Y2Pt4ZnGa3 (space group P-4m2), -1.2% uniaxial strain along [110] | DFT (PBEsol) | density of states within about 0.2 eV of the Fermi energy: 0.429 states/eV per atom | energy difference ΔE with respect to the unstrained lattice: 1.166 meV per atom | uniaxial normal stress (compression negative): -1.635 GPa
Co2B (space group I4/mcm), 5 GPa | HSE12s (remark: doubtful: the cell isn't fully relaxed) | density of states within about 0.2 eV of the Fermi energy: 0.229 states/eV per atom | degree of spin polarisation around E_F: -16.81 % | maximum spin magnetic moment on a single atom: 1.995 Bohr magnetons; vs experiment: Co2B (tetragonal CuAl2-type, I4/mcm) at ambient pressure: ordered moment = 0.8 μB (for Co)
ZrTiNi2Au2Al2 (space group P3m1) | DFT-LDA | density of states within about 0.2 eV of the Fermi energy: 0.507 states/eV per atom
Nb3Al4 (space group I4/mmm) | DFT (PBEsol) | density of states within about 0.2 eV of the Fermi energy: 0.794 states/eV per atom
CoNi4Cu3 (space group P2/m), +1% biaxial strain in the (001) plane | WC | density of states within about 0.2 eV of the Fermi energy: 1.130 states/eV per atom | degree of spin polarisation around E_F: -62.30 % | maximum spin magnetic moment on a single atom: 1.730 Bohr magnetons
BaAu3Ni2 (space group P6/mmm) | vdW-DF-cx | density of states within about 0.2 eV of the Fermi energy: 0.624 states/eV per atom
Gd3Si2 (space group P4/mbm) | DFT-LDA | density of states within about 0.2 eV of the Fermi energy: 0.959 states/eV per atom | degree of spin polarisation around E_F: -2.22 % | maximum spin magnetic moment on a single atom: 7.074 Bohr magnetons
Mo (space group Im-3m) | DFT-LDA | density of states within about 0.2 eV of the Fermi energy: 0.643 states/eV per atom | average electron speed at the Fermi level: 7.820 10⁵ m/s
Sc2ZrO (space group P6_3/mmc) | OFR2 | density of states within about 0.2 eV of the Fermi energy: 0.799 states/eV per atom
PuIr2Si2 (space group P4/nmm), +2.25% strain applied along the [110] axis | MS-PBEl (remark: not the ground state) | density of states within about 0.2 eV of the Fermi energy: 1.684 states/eV per atom | degree of spin polarisation around E_F: 72.97 % | maximum spin magnetic moment on a single atom: 4.904 Bohr magnetons
Ru3ZnSi2 (space group P4/mmm), 3 GPa | MS-PBEl | density of states within about 0.2 eV of the Fermi energy: 0.601 states/eV per atom
Au2InBi2 (space group P63/mmc) | BLYP | density of states within about 0.2 eV of the Fermi energy: 0.377 states/eV per atom
TaP2 (space group P6/mmm) | HSE06 hybrid DFT | density of states within about 0.2 eV of the Fermi energy: 0.498 states/eV per atom | average electron speed at the Fermi level: 8.736 10⁵ m/s
NiGe (space group C2/m) | DFT-LDA | density of states within about 0.2 eV of the Fermi energy: 0.401 states/eV per atom
rocksalt CdSe | r2SCAN meta-GGA | density of states within about 0.2 eV of the Fermi energy: 0.174 states/eV per atom | average electron speed at the Fermi level: 3.139 10⁵ m/s
Mn2IrN (space group P-6m2) | r2SCAN+rVV10 (remark: doubtful: a missing or small moment may come from starting with too little spin, or none) | density of states within about 0.2 eV of the Fermi energy: 1.012 states/eV per atom | average electron speed at the Fermi level: 3.101 10⁵ m/s
LaAg2Zn (space group C2/c) | AM05 | density of states within about 0.2 eV of the Fermi energy: 0.492 states/eV per atom
Co4NiCu3 (space group R-3m), at 7.5 GPa | LDA+SOC | density of states within about 0.2 eV of the Fermi energy: 1.174 states/eV per atom | maximum spin magnetic moment on a single atom: 1.455 Bohr magnetons | maximum on-site orbital magnetic moment (absolute value): 0.090 Bohr magnetons
Co2AgSn4 (space group R-3m) | HSE06 hybrid DFT | density of states within about 0.2 eV of the Fermi energy: 0.379 states/eV per atom | Hill-averaged shear modulus G_H: 42.95 GPa | modulus of elasticity (Hill average): 112.0 GPa | elastic stiffness c11: 151.8 GPa | elastic stiffness c12: 72.50 GPa | elastic stiffness c13: 60.63 GPa
Au3BiO6 (space group Cmmm) | MS-B86bl | density of states within about 0.2 eV of the Fermi energy: 0.469 states/eV per atom
Sc2FeVO6 (space group R3), -0.8% (0001) biaxial strain | rMS-RPBEl | density of states within about 0.2 eV of the Fermi energy: 1.006 states/eV per atom | degree of spin polarisation around E_F: 15.31 % | maximum spin magnetic moment on a single atom: 3.810 Bohr magnetons
Cr2ZrTi2CP4 (space group Imm2) | r2SCAN meta-GGA | density of states within about 0.2 eV of the Fermi energy: 0.473 states/eV per atom | degree of spin polarisation around E_F: 32.54 % | maximum spin magnetic moment on a single atom: 3.072 Bohr magnetons
TiNbGaC (space group P-6m2) | AM05 | density of states within about 0.2 eV of the Fermi energy: 0.308 states/eV per atom
NbW8 (space group I4/mmm), +3% biaxial strain in the (001) plane | OFR2 | density of states within about 0.2 eV of the Fermi energy: 0.413 states/eV per atom
HgSn2Se3 (space group I4/mmm) | TASK | density of states within about 0.2 eV of the Fermi energy: 0.279 states/eV per atom
BeCu2PbTe4 (space group I-4) | DFT (PBEsol) | density of states within about 0.2 eV of the Fermi energy: 0.314 states/eV per atom
CdZn4Se5 (space group I4/mmm), on the lattice of PbZn4Se5 | DFT (PBEsol) | density of states within about 0.2 eV of the Fermi energy: 0.386 states/eV per atom
Ba2PdO2F2 (space group I4/mmm) | r2SCAN+SOC | density of states within about 0.2 eV of the Fermi energy: 0.427 states/eV per atom
CoCuAl2 (space group I4/mmm) | WC | density of states within about 0.2 eV of the Fermi energy: 0.492 states/eV per atom
InAlAsSb (space group P4/mmm) | HSE12 | density of states within about 0.2 eV of the Fermi energy: 0.424 states/eV per atom | average electron speed at the Fermi level: 8.795 10⁵ m/s
Sc4RhCo3 (space group P4/mmm) | DFT (PBEsol) (remark: doubtful: the average over energy may be far from the value at the Fermi level itself, and can even change the other way) | density of states within about 0.2 eV of the Fermi energy: 0.476 states/eV per atom
ZrIrAl (space group P-62m), with the lattice vectors of ZrIrSn | DFT-LDA | density of states within about 0.2 eV of the Fermi energy: 0.657 states/eV per atom